fluorite-type SnO2 (Fm-3m); LAK; average volume per atom: 11.0 Å³/atom; vs experimental value: SnO2 (P42/mnm): volume 11.92 Å³/atom (diffraction)
B5AlN4P2 (#146), biaxially strained by -1% in the (0001) plane; GFN1-xTB (tight binding); conduction-band effective mass: 0.75 m_0
Ni-Cu compound Ni3Cu (#59); PBEsol; magnetization M: 0.36 Bohr magnetons per atom
MnVSe3 (P21/m), +0.75% biaxial strain in the (001) plane; rVV10; magnetization M: 0.00 Bohr magnetons per atom
ordered CsMg0.5Cd0.5AgS2 (#21); PBEsol; conduction-band effective mass: 0.45 m_0
Cr-Mo-Co compound Cr2MoCo5 (#65); r2SCAN; density of electronic states g(E) within roughly 0.2 eV on either side of the Fermi level: 1.122 states/eV per atom; G_VRH: 134.6 GPa; isotropic Young's modulus in the Voigt–Reuss–Hill (VRH) scheme: 348.4 GPa; Poisson's ratio from the Hill-averaged bulk and shear moduli: 0.294; longitudinal wave velocity of the polycrystalline aggregate: 7.021 km s⁻¹; vt (polycrystal): 3.793 km s⁻¹
titanium niobium molybdenum sulfide TiNbMo2S8 (#187), at the lattice parameters of ZrNbMo2S8; rev-vdW-DF2; density of electronic states g(E) within roughly 0.4 eV on either side of the Fermi level: 0.351 states/eV per atom
MgMoO4 (magnesium molybdate) (#88); r2SCAN (remark: doubtful); hole conductivity effective mass (directional harmonic mean): 1.788 m_0
BaCa2Sn (Cmcm); AM05; ΘD (elastic): 192.6 K
ordered LaCuAs0.75P0.25 (#44), external pressure of 3 GPa; r2SCAN; density of electronic states g(E) within roughly 0.4 eV on either side of the Fermi level: 0.583 states/eV per atom
hexagonal close-packed nickel, biaxially strained by -1% in the (10-10) plane; PBEsol; cell length c: 3.980 Å; volumetric mass density: 9.481 g cm⁻³; mean distance to the closest neighbouring atom: 2.419 Å; shortest bond length from Ni to its first coordination sphere: 2.419 Å; distance from Ni to its farthest first-shell neighbor: 2.454 Å; ε⊥ (normal to the (10-10) plane): 0.918 %; vs experimental value: unstrained Ni (α): density 8.9 g/cm³ (293 K); unstrained Ni (α, hcp, P63/mmc): a = 2.495, c = 4.088 Å (298 K)
orthorhombic barium indium oxide, -2% axial strain in the [010] direction; LDA; calculated minimum direct band gap: 0.887 eV; vs experimental value: Ba2In2O5 (Ima2): optical gap 2.94 eV (at an unstated temperature, by diffuse reflectance spectroscopy, on a polycrystal)